PbGe(110) surface (F-43m, #216), film 13.7 angstroms in thickness by LDA -> work function 4.52 eV
L10 PdPt(101) surface (P4/mmm, #123), film 13.5 angstroms in thickness by LDA -> work function 5.81 eV
ZrSnSe2Te2 (Pm, #6), nanosheet, thickness of 2 layers by GGA-PBE (remark: doubtful) -> work function 5.38 eV
L12 CdPt3(111) surface, film 4.6 angstroms in thickness by GGA-PBEsol -> work function 5.14 eV
WPtNi(100) surface (Imm2, #44), film 5.4 angstroms in thickness by LDA -> work function 5.24 eV
FeCoNi(110) surface (I4mm, #107), film 3.5 angstroms in thickness by GGA-PBEsol -> work function 4.66 eV
delta-TiH2 (Fm-3m), (110) surface, 10.9 Å film by GGA-PBE -> work function 3.19 eV
ordered Hf0.5Zr0.5N(11-20) surface (P-6m2, #187), film 4.7 angstroms in thickness by GGA-PBE -> work function 3.67 eV
NiAgIn4(100) surface (I422, #97), film 6.8 angstroms in thickness by GGA-PBEsol -> work function 4.22 eV
W2MoSi6(001) surface (C222, #21), film 19.8 angstroms in thickness by PW91 -> work function 4.23 eV
TiCrC2 (R-3m), (11-20) surface, 7.3 Å film by GGA-PBE (remark: doubtful) -> work function 4.19 eV
B2 RuAl (Pm-3m), (110) surface, 10.5 Å film by r²SCAN -> work function 4.76 eV
TiTaC2(11-20) surface (R-3m, #166), film 9.3 angstroms in thickness by GGA-PBEsol -> work function 4.08 eV
C (Fmmm), sheet, 3 layers by rev-vdW-DF2 -> work function 4.46 eV; vs experiment: C (graphene, P63/mmc): work function = 4.34 eV (monolayer, film)
PtNiGeSi (P21/m), (010) surface, 3.5 Å film by GGA-PBE -> work function 4.30 eV
PtPdGeSi(100) surface (Pmn2_1, #31), film 5.4 angstroms in thickness by GGA-PBE -> work function 4.61 eV
BiVC2 (P6_3mc, #186), nanosheet, thickness of 3 layers by LDA (remark: doubtful) -> work function 6.07 eV
ScIn2GaN4(11-20) surface (R-3m, #166), film 4.8 angstroms in thickness by LDA -> work function 4.59 eV
MnCo(11-20) surface (P-6m2, #187), film 6.1 angstroms in thickness by GGA-PBE (remark: doubtful) -> work function 4.41 eV
HfCoNiSi2(100) surface (I-4m2, #119), film 3.7 angstroms in thickness by GGA-PBEsol -> work function 4.44 eV
CoWP(010) surface (Pnma, #62), film 3.8 angstroms in thickness by GGA-PBE -> work function 4.54 eV
SrPdCdGa2 (P4/nmm), (110) surface, 8.8 Å film by GGA-PBEsol -> work function 3.57 eV
ZrGa3 (I4/mmm), (100) surface, 5.9 Å film by r²SCAN -> work function 4.10 eV
PtCuO2(110) surface (Pmna, #53), film 6.6 angstroms in thickness by GGA-PBE -> work function 5.08 eV
MoP, film with its surfaces parallel to the (11-20) planes, slab thickness of about 10 Å by GGA-PBEsol -> work function 4.63 eV
TiNbMo2 (Imm2), (010) surface, 8.8 Å film by GGA-PBE -> work function 4.44 eV
Pd (Fm-3m), (110) surface, 8.2 Å film by GGA-PBEsol -> work function 4.90 eV; vs experiment: work function = 5.2 eV (single crystal, (110) face, photoemission)
WTiO4(100) surface (I-4m2, #119), film 7.9 angstroms in thickness by GGA-PBEsol -> work function 4.00 eV
Ti5NbN6(100) surface (C2/m, #12), film 4.5 angstroms in thickness by GGA-PBEsol -> work function 3.34 eV
PdPb2Sn2(100) surface (P2/c, #13), film 12.0 angstroms in thickness by GGA-PBEsol -> work function 3.94 eV
C49 ZrSi2(001) surface, film 9.1 angstroms in thickness by GGA-PBEsol -> work function 4.39 eV; vs experiment: ZrSi2 (Cmcm): work function = 3.95 eV
VMnB2(010) surface (Amm2, #38), film 4.5 angstroms in thickness by GGA-PBEsol (remark: doubtful) -> work function 4.54 eV